{"compound": "BaSrRu2O6", "space_group": "P63/mmc", "system": "at 6 GPa", "method": "DFT (r2SCAN)", "cell volume per atom [A^3/atom]": 12.6}
{"compound": "Si3Mo2C2N3", "space_group": "#160", "system": "under an applied pressure of 16 GPa", "method": "DFT (PBEsol)", "cell volume per atom [A^3/atom]": 8.3}
{"compound": "SbVO4", "space_group": "#88", "method": "DFT (r2SCAN)", "cell volume per atom [A^3/atom]": 11.9}
{"compound": "C8H5ClN4", "space_group": "#2", "system": "under an applied pressure of 3 GPa", "method": "r2SCAN+rVV10", "cell volume per atom [A^3/atom]": 9.2}
{"compound": "InBr", "space_group": "#63", "system": "biaxially strained by -4.5% in the (010) plane", "method": "PET-OMAD-S+D3(BJ) (machine-learned potential)", "cell volume per atom [A^3/atom]": 27.4, "experimental value": "unstrained InBr (Cmcm): volume = 32.67 Å³/atom (diffraction)"}
{"compound": "K2MgH4", "space_group": "#139", "method": "LAK", "cell volume per atom [A^3/atom]": 15.4, "experimental value": "volume = 15.82 Å³/atom (diffraction)"}
{"compound": "orthorhombic perovskite CaVO3", "method": "OFR2", "cell volume per atom [A^3/atom]": 10.5}
{"compound": "HgCr2O4", "space_group": "#141", "method": "PET-OMat-S (machine-learned potential)", "remark": "doubtful", "cell volume per atom [A^3/atom]": 12.4, "experimental value": "HgCr2O4 (Fd-3m): volume = 11.53 Å³/atom (293 K, diffraction)"}
{"compound": "VMoP2", "space_group": "#194", "method": "DFT-LDA", "cell volume per atom [A^3/atom]": 13.3}
{"compound": "YNiCu", "space_group": "#51", "method": "TM", "cell volume per atom [A^3/atom]": 17.3}
{"compound": "Pb4SrTe5", "space_group": "R-3m", "system": "-0.8% biaxial strain in the (0001) plane", "method": "PET-OMat-S (machine-learned potential)", "cell volume per atom [A^3/atom]": 35.8}
{"compound": "NaScW2O8", "space_group": "#164", "method": "hybrid DFT (HSE06)", "cell volume per atom [A^3/atom]": 16.0}
{"compound": "ordered Rb2K0.5Na0.5Sb", "space_group": "#187", "method": "PET-OMAD-S (machine-learned potential)", "cell volume per atom [A^3/atom]": 42.6}
{"compound": "ClF", "space_group": "#14", "method": "rev-vdW-DF2", "cell volume per atom [A^3/atom]": 18.6}
{"compound": "LiMgRh8Zn2Ga4", "space_group": "#139", "method": "DFT (PBEsol)", "cell volume per atom [A^3/atom]": 13.3}
{"compound": "MgCu2GeSe4", "space_group": "#82", "method": "DFT (PBEsol)", "cell volume per atom [A^3/atom]": 22.4}
{"compound": "VMo3", "space_group": "#225", "method": "optB86b-vdW", "cell volume per atom [A^3/atom]": 14.9}
{"compound": "GaBN2", "space_group": "#156", "system": "biaxially strained by +2% in the (0001) plane", "method": "DFT-LDA", "cell volume per atom [A^3/atom]": 8.7}
{"compound": "ordered Ba0.5Ca0.5O", "space_group": "#129", "method": "PET-OMat-S (machine-learned potential)", "cell volume per atom [A^3/atom]": 19.3}
{"compound": "Pb2MgSe3", "space_group": "#71", "system": "biaxially strained by +3% in the (001) plane", "method": "MACE-MPA-0 (machine-learned potential)", "cell volume per atom [A^3/atom]": 28.2}
{"compound": "SrCoAl2", "space_group": "#63", "method": "MACE-MPA-0 (machine-learned potential)", "cell volume per atom [A^3/atom]": 20.7}
{"compound": "ordered MgSn0.5Si0.5As2", "space_group": "#82", "system": "biaxially strained by +2% in the (100) plane", "method": "DFT (r2SCAN)", "cell volume per atom [A^3/atom]": 25.9}
{"compound": "Nb2IrAl3", "space_group": "#194", "method": "SevenNet-l3i5 (machine-learned potential)", "cell volume per atom [A^3/atom]": 15.7}
{"compound": "LaZnGa", "space_group": "#186", "method": "PET-MAD-S 1.6 (machine-learned potential)", "cell volume per atom [A^3/atom]": 23.3}